First-principles data

At the GGA-PBEsol level, Rb3KTe2 (space group P-4m2) shows a static permittivity of 6.1. At the GGA-PBEsol level, KMg4P3 (space group P4/mmm) shows a lowest optical phonon at the zone centre (negative if imaginary) of 37.64 cm⁻¹, a mean electronic relative permittivity of 6.861 and a long-wavelength refractive index (mean over directions) of 2.619. According to HSE, In4NPAs2 (space group I-4) has a calculated smallest direct gap of 0.201 eV. According to AM05, Fe2P-type BaI2 has a volume of 41.5 Å³/atom. When BaI2 (Pnma) is measured, the volume is 42.18 Å³/atom (diffraction). According to GGA-PBEsol, zinc-blende CaTe (at p = 1.5 GPa) (remark: without LO-TO splitting) has a top optical phonon of 192 cm-1. According to LDA, 3C-SiC (shear strain of +1.5% between the [110] and [001] directions) has a mean electronic relative permittivity of 6.968 and a long-wavelength refractive index (mean over directions) of 2.640. In the lab, unstrained SiC (3C, F-43m) shows an electronic permittivity of 6.52. In the lab, unstrained SiC (3C, zincblende, F-43m) shows a refractive index of 2.7 (298 K). According to MACE-MPA-0 (machine-learned potential), CaAuZn2Si (space group I4mm) has an elastic constant C44 of 36.71 GPa, a Poisson's ratio (Hill average) of 0.312, a longitudinal speed of sound in a polycrystal of 4.032 km/s, a transverse speed of sound in a polycrystal of 2.106 km/s and an elastic Debye temperature of 262.4 K. According to PET-MAD-S 1.6 (machine-learned potential), Hf2ZrVN4 (space group P-6m2) has an energy of formation of -1.70 eV/atom. According to rVV10, LiH2I (space group P21/m) has an energy of formation of -0.74 eV/atom. At the HISS level, B4AlPSb4 (space group R3m) shows a calculated band gap of 0.00 eV. According to GGA-PBEsol, chalcopyrite-type ZnGeP2 has a volume of 19.6 Å³/atom. In the lab, ZnGeP2 (I-42d) shows a volume of 20.05 Å³/atom (diffraction). According to PET-OMat-S (machine-learned potential), KRbZrClI3Br2 (space group P1) has an energy of formation of -1.62 eV/atom. According to vdW-DF-cx, Hf2PdN (space group P63/mmc) (remark: doubtful: it includes the strain energy of another functional's geometry) has an energy of formation of -1.30 eV/atom. At the GGA-PBEsol level, Lu2Se3 (space group C2/c) shows a volume of 26.0 Å³/atom. According to HISS, In5P3Sb2 (space group R3m) has a volume of 28.6 Å³/atom. According to GGA-PBEsol, Ag3TaSSe3 (space group R3m) ((0001)-plane biaxial strain: -1.5%) has a calculated smallest direct gap of 2.115 eV.